First-principles data

| formula | space group | system | functional | remark | result | observed |
|---|---|---|---|---|---|---|
| ordered In0.5Al0.5Sb | No. 156 | zinc substitutional on indium (Zn_In), doped with 11.1% zinc | DFT-r2SCAN | - | calculated widest gap near the Fermi level 0.886 eV; calculated gap between filled and empty levels 0.000 eV | - |
| Mg7ZnO8 | P2/m | neutral O vacancy (site 1 of 4), 32-atom cell | HSE06@PBE | - | calculated widest gap near the Fermi level 2.249 eV; calculated gap between filled and empty levels 2.249 eV | - |
| Li3PSe2S2 | No. 42 | - | PBE+D4 | doubtful | electron effective mass 1.08 electron masses | - |
| NiRuHf2(110) surface | No. 225 | t_film = 9.1 Å | rVV10 | - | work function 4.26 eV | - |
| TaSi3C3Sn | Pmm2 | neutral Sn vacancy, 32-atom cell | DFT-PBE | - | density of states within about 0.4 eV of the Fermi level 0.379 states/eV per atom | - |
| Al2GaSb3(11-20) surface | No. 156 | t_film = 8.7 Å | r2SCAN+rVV10 | - | electron affinity 4.13 eV | - |
| Bi2Sb2Se3Te3 | No. 8 | - | r2SCAN+rVV10 | doubtful: it includes the strain energy of another functional's geometry | formation energy -0.26 eV per atom | - |
| GaInC3N6 | No. 161 | - | PBE+D4 | doubtful: it includes the strain energy of another functional's geometry | energy of mixing from Ga2C3N6 and In2C3N6 in the R-3c structure 7.141 meV/atom | - |
| GaSb | - | (11-20) film, about 8 Å thick | DFT-PBE | - | ionization energy 4.77 eV | - |
| BiSbTe3 | No. 11 | - | PET-MAD-S 1.6+D3(BJ) (machine-learned potential) | - | volume 34.1 Å³ per atom | - |
| body-centered cubic niobium | - | - | DFT-r2SCAN | - | volume 18.0 Å³ per atom | volume = 18.07 Å³/atom (diffraction) |
| Ti2CN | No. 25 | neutral carbon-on-nitrogen antisite defect (C_N), simulation box of 32 atoms | DFT-PBE | doubtful | density of states within about 0.4 eV of the Fermi level 0.608 states/eV per atom | - |
| cubic Laves phase Zn2Mg | - | neutral zinc vacancy (V_Zn), simulation box of 24 atoms | rSCAN | - | density of states within about 0.4 eV of the Fermi level 0.274 states/eV per atom | - |
| GaInPSb(11-20) surface | No. 160 | t_film = 8.6 Å | DFT-PBEsol | - | ionization energy 4.73 eV | - |
| SnGe2SiO8 | No. 3 | neutral oxygen vacancy (V_O) (next to 1 Ge, 1 Si and 1 Sn), 24-atom supercell, referenced to the pure elements | PBE+D3 | doubtful: it includes the strain energy of another functional's geometry | formation energy 3.49 eV | - |
| wurtzite ZnTe | P63mc | neutral O interstitial, 36-atom cell, Te-rich | DFT-PBE | doubtful: it includes the strain energy of another functional's geometry | formation energy 0.21 eV | - |